Simulation summary

2H-silicon / PW91 / V/N 20.4 Å³ per atom [experimental value: Si (Fd-3m): volume = 20.02 Å³/atom (300 K, diffraction)]
Zr4HfCN4 (R3m), -1.5% biaxial strain in the (0001) plane / GGA-PBE / V/N 12.0 Å³ per atom
PtNi (R-3m) / PET-OMat-S (machine-learned potential) / V/N 13.5 Å³ per atom
HfSiSe (hafnium silicon selenide) (P4/nmm), -1% biaxial strain in the (001) plane / r²SCAN / V/N 19.0 Å³ per atom [experimental value: unstrained HfSiSe (P4/nmm): volume = 18.27 Å³/atom (diffraction)]
Si6Ge3CSn2 (P1), +2% biaxial strain in the (010) plane / PET-MAD-S 1.6 (machine-learned potential) / V/N 21.3 Å³ per atom
ThCr2Si2-type Co2PrSi2 / CHGNet 0.3.0 (machine-learned potential) / V/N 15.7 Å³ per atom
Ta2C (tantalum hemicarbide) (Fd-3m) / GGA-PBE / V/N 14.0 Å³ per atom [experimental value: Ta2C (P-3m1): volume = 13.77 Å³/atom (293 K, diffraction)]
InI (indium(I) iodide) (F-43m) / SCAN / V/N 60.3 Å³ per atom [experimental value: InI (Cmcm): volume = 37.35 Å³/atom (diffraction)]